Computed values

CaCdGeP2 (space group P63mc, hexagonal) / PBEsol (remark: doubtful) / C44: 23.73 GPa / ν (Hill average): 0.353 / longitudinal sound speed in the polycrystalline material: 4.279 km s⁻¹ / transverse sound velocity v_t of the polycrystalline aggregate: 2.041 km s⁻¹ / Debye temperature from elastic constants: 241.5 K
Y6ScAlN8 (space group C2/m) / PBE (remark: doubtful: it includes the strain energy of another functional's geometry) / formation enthalpy: -1.81 eV atom⁻¹
cubic potassium antimonide, at a pressure of 4 GPa / LDA / conduction-band effective mass: 0.17 m_e
Ni2GaAl (space group P4/mmm) / PBE / V/N: 12.3 Å³ per atom
rock-salt zirconium nitride, [110] axis strained uniaxially by -2.4% / rev-vdW-DF2 / mean density of states in a window of roughly ±0.2 eV centred on E_F: 0.323 states/eV per atom / mean Fermi velocity ⟨v_F⟩: 10.22 10⁵ m/s / strain-induced change in total energy: 7.170 meV atom⁻¹ / uniaxial stress σ (positive in tension): -8.236 GPa
wurtzite InN (space group P63mc) / GFN1-xTB (tight binding) / V/N: 17.4 Å³ per atom; vs experiment: volume 15.39 Å³/atom (diffraction)
MgW (space group Cmmm), -3% biaxial strain in the (010) plane, other dimensions held / r²SCAN / mean density of states in a window of roughly ±0.2 eV centred on E_F: 0.494 states/eV per atom
gallium telluride (GaTe), freestanding sheet, ΔL/L_0 = +3% along the in-plane direction orthogonal to a shortest lattice vector, other dimensions clamped / PW91 / computed E_g^dir: 1.690 eV